With DFT-r2SCAN, we obtain for K2BaPtO4 in I-4m2 (-1% biaxial strain in the (001) plane) a (001) out-of-plane strain of 0.713 %. With BLYP, we obtain for rhombohedral Hf₆NO in R3̄, rhombohedral a D(E) averaged from about 0.2 eV below to about 0.2 eV above E_F of 0.537 states/eV per atom. With vdW-DF-cx, we obtain for NiAs-type ZrTe in P63/mmc (remark: doubtful) a mean Fermi velocity ⟨v_F⟩ of 3.350 10⁵ m/s. With DFT-HSE06, we obtain for orthorhombic CaLaY₂Te₄ in Cmmm, orthorhombic a calculated VBM–CBM gap of 0.00 eV. With PBEsol+DMFT, we obtain for tetragonal Ta₅Mn₄Ni in P4/mmm, tetragonal a largest long-lived d-shell local moment in the paramagnetic state of 0.181 μ_B, a largest instantaneous d-shell magnetic moment of 1.756 μ_B and a quasi-particle mass in units of the bare band mass of 1.231. With DFT-PBEsol, we obtain for monoclinic WTiSn₂Se₈ in C2/m, monoclinic (-1% biaxial strain in the (001) plane) an elastic strain energy of 1.056 meV/atom and an average in-plane normal stress (+ tensile, − compressive) of -0.643 GPa. Calculations on monoclinic Ca₂Ge₃O₈ in C2/m, monoclinic with rigid-ion Morse (force field) yield a lowest zone-center optical phonon frequency (negative if imaginary) of 102.2 cm⁻¹. With DFT-r2SCAN, we obtain for monoclinic Mg₂PbZnTe₄ in Cm, monoclinic (remark: doubtful: it includes the strain energy of another functional's geometry) a formation enthalpy of -0.70 eV per atom. Calculations on SrCoAl2 in Cmcm with MACE-MPA-0 (machine-learned potential) yield a lowest zone-center optical phonon frequency (negative if imaginary) of 75.38 cm⁻¹. Calculations on FePtZnCu in I-4m2 with vdW-DF2 yield a volume of 14.7 Å³ per atom. Calculations on tetragonal Ni₈Ge in I4/mmm, tetragonal with DFT-r2SCAN yield a magnetic moment per atom of 0.44 μB per atom. With DFT-HSE06, we obtain for Mg₂Ni₃Si Laves phase (remark: doubtful: it includes the strain energy of another functional's geometry) a formation enthalpy of -0.48 eV per atom. With DFT-PBEsol, we obtain for Co2Pt2Ni3 in C2/m an a-axis length of 8.106 angstrom, a unit-cell parameter b of 3.594 angstrom, a unit-cell edge length c of 5.772 angstrom, a crystal density of 13.67 g/cm^3, a mean distance to the closest neighbouring atom of 2.523 angstrom and a conventional unit-cell parameter β of 98.68 °. Calculations on trigonal Mn₂FePd₉ in P3̄m1, trigonal with PET-OMat-S (machine-learned potential) (remark: without LO-TO splitting) yield a highest phonon wavenumber at q = 0 (without LO–TO splitting) of 223 cm⁻¹. Calculations on monoclinic Ta₈Nb₃ in C2/m, monoclinic (-3% biaxial strain in the (001) plane) with DFT-r2SCAN yield a D(E) averaged from about 0.4 eV below to about 0.4 eV above E_F of 1.266 states/eV per atom, an elastic strain energy of 28.36 meV/atom and an average in-plane normal stress (+ tensile, − compressive) of -8.399 GPa. With DFT-r2SCAN, we obtain for tetragonal ScNi₂Zn in P4/mmm, tetragonal a bulk modulus K of 135 GPa. With rev-vdW-DF2, we obtain for rhombohedral Tl₃AsSe₃ in R3m, rhombohedral (+0.75% uniaxial strain along [1-100]) an elastic strain energy of 0.088 meV/atom and a uniaxial stress (+ tensile, − compressive) of 0.123 GPa. With DFT-PBEsol, we obtain for cubic AgPd₂Zn in Fm3̄m, cubic (remark: doubtful) a mean Fermi velocity ⟨v_F⟩ of 8.991 10⁵ m/s. With PET-OMAD-S (machine-learned potential), we obtain for tetragonal Pd₅SnPb in P4/mmm, tetragonal a formation enthalpy of -0.37 eV per atom. With mBEEF, we obtain for trigonal Sn₃S₂Te₄ in P3m1, trigonal (+4.5% uniaxial strain along [11-20], other dimensions held) a calculated VBM–CBM gap of 0.00 eV. Calculations on rhombohedral LiNaPb₂Cl₆ in R3, rhombohedral (R3 order with 25% unlike pairs) with DFT-PBEsol yield a volume of 26.6 Å³ per atom. Calculations on monoclinic Be₂Ge₂P₃Sb in C2, monoclinic with DFT-PBEsol yield a bulk modulus K of 79 GPa. With DFT (LDA), we obtain for trigonal HfZr₂S₂Se₄ in P3m1, trigonal (remark: doubtful: the gap is so narrow that the bands may be inverted) a m_e* of 0.48 mₑ. Calculations on hexagonal WMo₂Te₆ in P6̄m2, hexagonal with rev-vdW-DF2 yield a volume of 26.3 Å³ per atom. Calculations on trigonal Ti₃VSe₃Te₅ in P3m1, trigonal with rev-vdW-DF2 yield a D(E) averaged from about 0.4 eV below to about 0.4 eV above E_F of 0.659 states/eV per atom, a DOS spin polarization near E_F of -3.49 % and a largest local magnetic moment (spin contribution) of 0.851 μ_B. Calculations on hexagonal HoSeH in P6̄m2, hexagonal with DFT-r2SCAN (remark: not the ground state) yield a formation enthalpy of -1.50 eV per atom. With optPBE-vdW, we obtain for Mo3Pt3Co2 in Pmm2 (on the lattice of Mo3Ru3Co2) a D(E) averaged from about 0.2 eV below to about 0.2 eV above E_F of 0.969 states/eV per atom, a DOS spin polarization near E_F of -9.64 % and a largest local magnetic moment (spin contribution) of 1.220 μ_B. With DFT-HSE06, we obtain for tetragonal MgNi₅Sn in P4/mmm, tetragonal a D(E) averaged from about 0.2 eV below to about 0.2 eV above E_F of 0.557 states/eV per atom, a Voigt–Reuss–Hill shear modulus of 52.97 GPa, an E_Hill of 141.0 GPa, a C11 of 164.3 GPa, a C12 of 125.0 GPa and a C13 of 116.7 GPa. With DFT-HSE06, we obtain for monoclinic HfSn₃S₄Te₄ in C2, monoclinic a calculated VBM–CBM gap of 0.00 eV. Calculations on orthorhombic CdHg₂ZnS₄ in Fmm2, orthorhombic with Stillinger-Weber (force field) yield a volume of 23.7 Å³ per atom. With DFT-PBEsol, we obtain for wolframite-type NiWO₄ (remark: not the ground state) a largest local magnetic moment (spin contribution) of 1.528 μ_B. In the lab, it shows an ordered moment of 2.25 μB (single crystal, for Ni, single-crystal neutron diffraction). With r2SCAN+rVV10, we obtain for tetragonal Fr₂NiH₄ in I4/mmm, tetragonal (on the lattice of Fr2PtH4) a m_e* of 0.50 mₑ.